Simulation summary

| Compound | Space group | Functional | Remark | Result | lab value |
|---|---|---|---|---|---|
| orthorhombic CaHfO3 | Pnma | r2SCAN+rVV10 | - | net magnetic moment 0.00 μB per atom | - |
| CrIr3 | Pm-3m | GGA-PBE | - | net magnetic moment 0.30 μB per atom | - |
| O8P2SnTh | P-1 | r²SCAN | - | net magnetic moment 0.00 μB per atom | - |
| Be2MgO3 | Cmc2_1 | r²SCAN | - | volume 8.2 Å³ per atom | - |
| LiBaPtGe | P21/m | GGA-PBE | - | volume 25.1 Å³ per atom | - |
| 20% GaP-alloyed GaAs:Be (N_Be = 10^18.8 cm⁻³, T_growth = 900 °C, anion share = 0.5) | - | VASP (PBEsol with hybrid band edges) | - | log10 of the holes per cm³ 18.79; supersaturation -0.567 eV | - |
| Pr2SnO2S3 | Pnma | HSE | 4f levels left out | calculated band gap 2.87 eV | - |
| AlCuS2 | Cm | HSE06+D3 | - | net magnetic moment 0.00 μB per atom | - |
| Ca2Pt | Pnma | a learned potential, on a structure that the potential relaxed and DFT didn't | - | volume by a learned potential, on a structure that it relaxed and DFT didn't 31.58 Å³ per atom; formation energy by a learned potential, on a structure that it relaxed and DFT didn't -0.510 eV per atom; energy above rivals by a learned potential, on a structure that it relaxed and DFT didn't 161 meV per atom | - |
| ZrCd3 | Pm-3m | GGA-PBE | - | volume 21.6 Å³ per atom | ZrCd3 (P4/mmm): volume = 20.99 Å³/atom (diffraction) |
| MoS2 doped to 10^20.62 cm⁻³ with phosphorus and grown at 1100 °C in 10^0 bar of hydrogen with the anion chemical potential a fraction 0.75 of the way from the anion-poor to the anion-rich limit | - | VASP (PBEsol) | hydrogen from H2 or its compound with the anion, whichever gives it the lower chemical potential | log10 of the holes per cm³ 20.32; log10 of the compensating charge per cm³ 20; log10 of the solubility per cm³ 18.79; supersaturation 0.784 eV | - |
| Pd2SrY | P4/mmm | r²SCAN | - | density 6.90 g/cm³; energy above competing phases 39 meV/atom; cohesive energy 4.26 eV/atom; states at Fermi level 0.50 per eV per atom | - |